DFT results

MACE-MPA-0+D3(BJ) (machine-learned potential) gives HgPtCl$_6$ in C2/m (uniaxial [001] strain of +3%) a cell volume per atom of 25 Å³ per atom.
vdW-DF2 predicts that tetragonal perovskite PbTiO$_3$ (remark: doubtful: it relaxed to a cell whose proportions differ from the given one's by over 8%) has a cell volume per atom of 15 Å³ per atom. As measured, it has a volume of 12.62 Å³/atom (298 K, diffraction).
rVV10 gives Sc4Se3Te3 in Cm a cell volume per atom of 27 Å³ per atom.
r²SCAN predicts that Ga$_3$Al$_2$Sb$_5$ in C2 has a cell volume per atom of 29 Å³ per atom.